{"compound": "MgCu2TiTe4", "space_group": "Fmm2", "method": "GGA-PBEsol", "cell volume per atom [Å^3/atom]": 28.0}
{"compound": "VHf3S4Te4", "space_group": "P3m1", "system": "shear strain of +1.2% between the [11-20] and [0001] directions", "method": "HSE", "calculated energy gap [eV]": 0.00}
{"compound": "Nb2VPt", "space_group": "P4_2/mmc", "system": "treated as non-magnetic", "method": "r²SCAN", "remark": "doubtful: it includes the strain energy of another functional's geometry", "relative energy vs. FM start [meV per V atom]": 59.12}
{"compound": "Pb3Te2Br2", "space_group": "C2/m", "method": "GGA-PBEsol", "lowest ω_opt(Γ) (< 0 if imaginary) [1/cm]": 38.83}
{"compound": "Ti6MoCu", "space_group": "I4/mmm", "method": "r²SCAN", "a-axis lattice constant [Å]": 4.324, "c-axis lattice parameter [Å]": 13.75, "D_calc [g/cm^3]": 5.771, "mean NN distance [Å]": 2.707}
{"compound": "BaAg2AlSe4", "space_group": "I222", "method": "HSE", "remark": "doubtful: it includes the strain energy of another functional's geometry", "enthalpy of formation [eV atom⁻¹]": -0.97}
{"compound": "Y2Pt2In", "space_group": "P4/mbm", "method": "HSE", "enthalpy of formation [eV atom⁻¹]": -1.24}
{"compound": "C3H12AlN", "space_group": "R3m", "system": "+3.6% (11-20) biaxial strain, out-of-plane dimension fixed", "method": "r²SCAN", "hole effective mass (harmonic mean over directions) [m₀]": 3.916}
{"compound": "Ga5PAs4", "space_group": "Imm2", "system": "-1.5% biaxial strain in the (001) plane", "method": "r²SCAN+rVV10", "calculated energy gap [eV]": 1.24, "experiment": "unstrained GaP0.2As0.8 (alloy, F-43m): band gap 1.65 eV (300 K, direct, electroreflectance)"}
{"compound": "RuAgPtNiAl4", "space_group": "Pmmm", "method": "PET-OMat-S (machine-learned potential)", "remark": "without LO-TO splitting", "highest optical phonon frequency at Γ [1/cm]": 395}
{"compound": "Mg2YWO6", "space_group": "R3", "method": "RPA@r²SCAN", "enthalpy of formation [eV atom⁻¹]": -2.86}
{"compound": "AsSe", "space_group": "F-43m", "system": "at 4.5 GPa", "method": "r²SCAN", "remark": "doubtful: it includes the strain energy of another functional's geometry", "enthalpy relative to the Cmc21 phase [meV/atom]": 513.4}
{"compound": "Pt3Pd2Cu", "space_group": "P-3m1", "method": "revTPSS", "enthalpy of formation [eV atom⁻¹]": -0.07}
{"compound": "Hf2ZrNi4Si4", "space_group": "Immm", "method": "optB88-vdW", "density of states within about 0.4 eV of the Fermi energy [states/eV per atom]": 0.376}
{"compound": "KYO2", "space_group": "P63/mmc", "system": "at 10 GPa", "method": "LDA", "cell volume per atom [Å^3/atom]": 13.9}
{"compound": "PdCo2Sn4", "space_group": "C2/m", "system": "under biaxial strain of -0.8% in the (100) plane", "method": "GGA-PBEsol", "cell volume per atom [Å^3/atom]": 18.1}
{"compound": "BaSrSn2Se4", "space_group": "P2/m", "method": "r²SCAN", "bulk elastic modulus [GPa]": 47}
{"compound": "GdCoPbSi2", "space_group": "C2", "method": "HISS", "magnetic moment [μB/atom]": 1.35}
{"compound": "Nb8Re", "space_group": "I4/mmm", "system": "at a pressure of 4 GPa", "method": "r²SCAN+rVV10", "density of states within about 0.2 eV of the Fermi energy [states/eV per atom]": 1.047}
{"compound": "Ti2SnPtS8", "space_group": "P2/m", "system": "-1% biaxial strain in the (001) plane", "method": "GFN1-xTB (tight binding)", "remark": "doubtful: it relaxed to a cell whose proportions differ from the given one's by over 8%", "density of states within about 0.4 eV of the Fermi energy [states/eV per atom]": 0.562, "ΔE vs. the undeformed cell [meV/atom]": 1.152, "mean biaxial stress (tension positive) [GPa]": -1.290}
{"compound": "Co2P", "space_group": "Fm-3m", "method": "r²SCAN", "enthalpy of formation [eV atom⁻¹]": -0.48, "experiment": "Co2P (Pnma): formation enthalpy -45 kcal/mol (298 K)"}
{"compound": "C7H8Se", "space_group": "P2_1", "method": "SCAN+rVV10", "cell volume per atom [Å^3/atom]": 10.3}
{"compound": "Co4AgCu", "space_group": "Amm2", "method": "SOGGA", "magnetic moment [μB/atom]": 1.15}
{"compound": "C18H4Cl4N4S4", "space_group": "P-1", "system": "at a pressure of 0.5 GPa", "method": "HSE06+D3", "a-axis lattice constant [Å]": 6.077, "cell parameter along the b axis [Å]": 7.801, "c-axis lattice parameter [Å]": 10.24, "D_calc [g/cm^3]": 1.955, "mean NN distance [Å]": 1.365, "shortest Cl–neighbor distance in the first coordination shell [Å]": 1.705, "experiment": "C18H4Cl4N4S4 (P-1): a = 6.1, b = 7.63, c = 10.25 Å (single crystal, single-crystal X-ray diffraction, on the paper's own axes)"}